CuAl2O4 (Fd-3m) | optB86b-vdW | formation energy per atom: -2.44 eV atom⁻¹; vs experiment: formation enthalpy -1823 kJ/mol (298 K)
C15 Pt2Pr | BEEF-vdW | formation energy per atom: -1.01 eV atom⁻¹
ZnTm (Pm-3m, #221) | r²SCAN0 | a-axis lattice constant: 3.506 Å; vs experiment: a = 3.515 Å (CsCl type, X-ray powder diffraction)
Ba2B10O17 (P-1, #2) | RPBE (remark: it relaxed far from the starting structure) | formation energy per atom: -2.44 eV atom⁻¹
zircon-type gadolinium vanadate | r²SCAN+rVV10 | average volume per atom: 13.6 A^3/atom; vs experiment: volume 13.86 Å³/atom (293 K, diffraction)
wurtzite beryllium oxide (P63mc, #186) | r²SCAN+D3 | formation energy per atom: -3.00 eV atom⁻¹; vs experiment: formation enthalpy -609.6 kJ/mol (wurtzite, 298 K)
C15 Cr2Nb | r²SCAN+D3 | formation energy per atom: 0.14 eV atom⁻¹; vs experiment: formation enthalpy -8.701 kJ/mol (drop solution calorimetry)
lithium aluminate (P41212, #92) | DFT-HSE06 | calculated direct band gap: 6.54 eV
Cs2AgF4 (Cmce) | DFT-PBE | Ag spin moment: 0.52 μB
rock-salt sodium chloride (Fm-3m, #225) | DFT-PBE | formation energy per atom: -1.84 eV atom⁻¹; vs experiment: formation enthalpy -411.15 kJ/mol (298.15 K)
YCd4O(BO3)3 (Cm), on the r2SCAN structure | PBE0 | calculated direct band gap: 4.63 eV
rock-salt SrS (Fm-3m), on the r2SCAN+rVV10 structure | RPA | formation energy per atom: -2.48 eV atom⁻¹; vs experiment: formation enthalpy -452.7 kJ/mol (cubic, 298 K)